AlPS3Se in P1
functional: optB88-vdW
theoretical E_gap: 1.7 eV

ordered Ga0.5Al0.5N in P3m1
functional: GGA-PBEsol
lowest optical phonon frequency at Γ (imaginary shown as negative): 181.2 cm⁻¹
Tr(κ_L)/3 at 300 K: 168.7 W/m·K
lattice thermal conductivity κ_⊥ (normal to c) at 300 K: 193.8 W/m·K
isotopically pure lattice thermal conductivity κ_pure at 300 K, averaged over x, y and z: 181.0 W/m·K

Cd2SbI in I-42d
functional: GGA-PBEsol
mean atomic volume: 37 Å3/atom

P3SiZr2 in P-4m2
functional: r2SCAN meta-GGA
formation enthalpy: -1.0 eV/atom

GaNb in Cmcm, -0.5% biaxial strain parallel to (010)
functional: r2SCAN meta-GGA
longest center-to-vertex distance in the Nb coordination polyhedron: 3.171 angstrom
strain perpendicular to the (010) plane: 0.340 %

L12 InNi3, +1% [110] uniaxial strain
functional: r2SCAN meta-GGA
mean atomic volume: 13 Å3/atom

Ag4Ge2S2SeTe3 in P1
functional: HSE06 hybrid DFT
mean atomic volume: 27 Å3/atom

La3AlS in Pm-3m
functional: HSE06 hybrid DFT
N(E) within ~0.2 eV of E_F: 0.422 states/eV per atom
G_H: 30.45 GPa
Hill-averaged Young's modulus: 77.45 GPa
elastic stiffness constant C11: 142.6 GPa
elastic stiffness constant C12: 13.59 GPa
elastic stiffness constant C44: 17.44 GPa

GeO8P2Sr in C2/m
functional: HSE06 hybrid DFT
mean atomic volume: 12 Å3/atom
experiment: GeO8P2Sr (C2/c): volume = 12.17 Å³/atom (293 K, diffraction)

BeCdHg3S5 in R3m
functional: SevenNet-l3i5+D3(BJ) (machine-learned potential)
lowest optical phonon frequency at Γ (imaginary shown as negative): 13.61 cm⁻¹

CsCl-type InRh in Pm-3m, -1% biaxial strain parallel to (001)
functional: GGA-PBEsol
remark: without LO-TO splitting
highest Γ-point phonon frequency: 181 cm⁻¹

ordered Ge0.5Si2.5N4 in F-43m, +1.6% [111] uniaxial strain
functional: r²SCAN+D3(BJ)-ATM
mean atomic volume: 9 Å3/atom

GaAl3AsSb3 in Amm2, at 2 GPa
functional: PET-OMAD-S (machine-learned potential)
lowest optical phonon frequency at Γ (imaginary shown as negative): 41.34 cm⁻¹

Br6LuRb3 in R-3
functional: GGA-PBEsol
compression modulus: 12 GPa

Al3CuRh2 in P-3m1
functional: HSE06 hybrid DFT
theoretical E_gap: 0.0 eV

double perovskite Sr2AlTaO6 in Fm-3m, at 10 GPa
functional: GGA-PBEsol
compression modulus: 227 GPa